DFT results

Crystal  Symmetry  System  expt.  Theory  Remark  Result
LaSc2N3  P-3m1, No. 164  -  -  DFT-PBE  -  volume 13.7 Å3/atom
CdZnO2  P3m1, No. 156  -1.5% biaxial strain in the (0001) plane  -  revPBE  doubtful: the gap is so narrow that the bands may be crossed or inverted  theoretical smallest direct gap 0.070 eV
Cs3LuCl3Br3  R3m, No. 160  at 1 GPa  -  DFT-PBE  -  effective mass of electrons 0.39 m0
La2ScAlO6  C2/m, No. 12  +3% biaxial strain in the (100) plane  -  DFT-r2SCAN  -  orientationally averaged effective hole mass (harmonic average) 1.649 m0; strain energy Es 22.75 meV per atom; average in-plane normal stress (+ tensile, − compressive) 9.931 GPa
Cd2MgSe3  P3m1  -  -  DFT-PBEsol  -  lattice parameter a 4.268 Å; c-axis length 10.41 Å; density 4.914 g/cc; mean nearest-neighbour (NN) spacing 2.600 Å; shortest Cd–neighbor distance in the first coordination shell 2.624 Å; maximum first-shell bond length around cadmium 2.632 Å
Sn2SiGe3N8  Cm, No. 8  -  -  DFT-PBEsol  -  average first-shell bond length around the Sn site 2.084 Å
Bi2InGaO6  P-6m2, No. 187  -  -  DFT-PBE  -  theoretical band gap 1.37 eV
fluorite-type platinum dialuminide  Fm-3m, No. 225  -  -  DFT-r2SCAN  -  electronic DOS in a window of about ±0.2 eV centered on the Fermi energy 0.377 states/eV per atom; average Fermi velocity 10.30 10⁵ m/s
In3GaAl2N6  P3m1, No. 156  +1.5% biaxial strain in the (10-10) plane  -  HSE06@PBE  -  theoretical smallest direct gap 1.062 eV
Cu3Ag3Sn2  P4mm, No. 99  at 10 GPa  -  DFT-PBE  -  (V − V0)/V0 -8.795 %
WS2  P63/mmc  -1.2% biaxial strain in the (0001) plane  unstrained WS2 (tungstenite, P63/mmc): a = 3.154, c = 12.362 Å; unstrained WS2 (tungstenite, hexagonal, P63/mmc): density 7.5 g/cm³ (283 K)  PBE+D3(BJ)  -  lattice parameter a 3.116 Å; c-axis length 12.18 Å; density 8.042 g/cc; mean nearest-neighbour (NN) spacing 2.400 Å; shortest S–neighbor distance in the first coordination shell 2.400 Å; maximum first-shell bond length around sulfur 2.400 Å
Ta3V  P2/m, No. 10  -0.8% biaxial strain in the (001) plane  -  DFT (LDA)  -  electronic DOS in a window of about ±0.2 eV centered on the Fermi energy 1.456 states/eV per atom
MgIn3  P4/mmm, No. 123  started as P4/mmm  -  MS2  doubtful  average Fermi velocity 9.315 10⁵ m/s
B2 AuY  Pm-3m, No. 221  -  -  DFT-PBE  -  electronic DOS in a window of about ±0.2 eV centered on the Fermi energy 0.605 states/eV per atom; average Fermi velocity 6.052 10⁵ m/s
layered perovskite Sr2MoO4  -  -3% biaxial strain in the (001) plane  -  DFT-PBEsol  -  electronic DOS in a window of about ±0.2 eV centered on the Fermi energy 0.247 states/eV per atom; strain energy Es 31.13 meV per atom; average in-plane normal stress (+ tensile, − compressive) -12.68 GPa
cubic CsPbBr3  Pm-3m  +1.5% biaxial strain in the (001) plane  unstrained CsPbBr3 (Pm-3m): volume 40.45 Å³/atom (diffraction)  PET-MAD-S 1.6 (machine-learned potential)  -  volume 42.9 Å3/atom
BaPbPI  Pmm2, No. 25  -  -  PW91  doubtful: the gap is so narrow that the bands may be crossed or inverted  theoretical band gap 0.07 eV
MnCoSb2As2  Pm  at 12 GPa  -  DFT-PBE  -  theoretical band gap 0.00 eV
zinc-blende gallium(III) nitride  -  -  band gap 3.24 eV (zincblende, 300 K, direct)  HSE03  -  theoretical smallest direct gap 2.815 eV
AgHgAsS3  Cc, No. 9  -  -  DFT-PBE  doubtful: it includes the strain energy of another functional's geometry  ΔEf -0.29 eV atom⁻¹
SnGeS2Se2  Pm, No. 6  +0.8% uniaxial strain along [001]  -  vdW-DF-cx  -  theoretical smallest direct gap 0.385 eV
nickel carbide  Pnma, No. 62  +3.6% uniaxial strain along [001]  -  DFT (LDA)  -  electronic DOS in a window of about ±0.4 eV centered on the Fermi energy 0.711 states/eV per atom
Fe2CoGa  P4/mmm, No. 123  -  Fe2CoGa (L2_1, Fm-3m): saturation moment per atom 1.27 μB  DFT-PBE  -  total magnetic moment per atom 1.53 μB/atom
Sn3Si  P3m1, No. 156  -3% biaxial strain in the (0001) plane, other dimensions held  -  GFN1-xTB (tight binding)  -  strain energy Es 21.20 meV per atom; average in-plane normal stress (+ tensile, − compressive) -4.059 GPa
RbZn2AsSe  I-4m2, No. 119  -  -  r2SCAN+D3(BJ)  -  volume 28.0 Å3/atom
Ge11C  P3m1  -  -  MACE-MPA-0 (machine-learned potential)  -  single-crystal elastic constant C44 31.25 GPa; Poisson's ratio (Voigt–Reuss–Hill average) 0.273; empirically predicted hardness HV 5.498 GPa; speed of sound (longitudinal, polycrystalline) 4.737 km/s; transverse elastic wave velocity in the polycrystal 2.647 km/s; elastic Debye temperature θD 315.0 K
perovskite yttrium chromite  -  -1.5% biaxial strain in the (001) plane, other dimensions held  -  MACE-MPA-0 (machine-learned potential)  not the ground state  strain energy Es 7.362 meV per atom; average in-plane normal stress (+ tensile, − compressive) -7.095 GPa
Ge3Si3N8  R-3m, No. 166  +2.4% uniaxial strain along [1-100]  -  DFT-PBEsol  -  theoretical band gap 1.49 eV
zinc-blende SiSn  -  -  -  optB88-vdW  -  effective mass of electrons 0.02 m0
hcp ruthenium metal  P6_3/mmc, No. 194  -  -  DFT-r2SCAN  doubtful  average Fermi velocity 6.875 10⁵ m/s
CdHgZn2S4  P3m1, No. 156  -  -  DFT-PBEsol  -  lattice parameter a 3.939 Å; c-axis length 13.12 Å; density 5.387 g/cc; mean nearest-neighbour (NN) spacing 2.392 Å
cubic Y2O3  Ia-3  +1.2% biaxial strain in the (001) plane  -  DFT-PBEsol  -  effective mass of electrons 0.51 m0